Zn₂Cd₂SSeTe₂ (No. 42)
functional: PBEsol+D3(BJ)+U
volume: 26 Å³/atom

GaAl2Sb3 (I-4m2)
functional: PET-OMat-S (machine-learned potential)
volume: 30 Å³/atom

HgIn₄As₄Te (No. 160)
functional: HISS
volume: 29 Å³/atom

Cs₂HfBr₅I (No. 107), uniaxial [110] strain of -2%
functional: r2SCAN
volume: 38 Å³/atom

MgCd2Zn3O6 (P3m1)
functional: MACE-MPA-0 (machine-learned potential)
volume: 14 Å³/atom

pyrite-type SiO2 (Pa-3), at 6 GPa
functional: PET-OMAD-S (machine-learned potential)
volume: 7 Å³/atom
experiment: SiO2 (P3221) at ambient pressure: volume = 12.56 Å³/atom (298 K, diffraction)

AuAlSe₂ (No. 166)
functional: PBEsol
volume: 23 Å³/atom

InMnSn (No. 129)
functional: HSE06
volume: 23 Å³/atom

MnFe2S4 (C2/m)
functional: SevenNet-0 (machine-learned potential)
volume: 12 Å³/atom

CsAuCaTe₂ (No. 67)
functional: r2SCAN
volume: 40 Å³/atom

InGa₂B₂As₅ (No. 160), at 1.5 GPa
functional: LDA
volume: 19 Å³/atom

ScMoSnN (No. 164)
functional: HSE06
volume: 16 Å³/atom

CuInTe2 (R3m)
functional: PET-MAD-S 1.6 (machine-learned potential)
volume: 30 Å³/atom
experiment: CuInTe2 (I-42d): volume = 29.33 Å³/atom (diffraction)

Ba5Ca3Cd2 (P1)
functional: r2SCAN
volume: 47 Å³/atom

BaIrZn₃ (No. 107)
functional: r2SCAN-L
volume: 22 Å³/atom

BaAuSi₃ (No. 107)
functional: r2SCAN+SOC
volume: 21 Å³/atom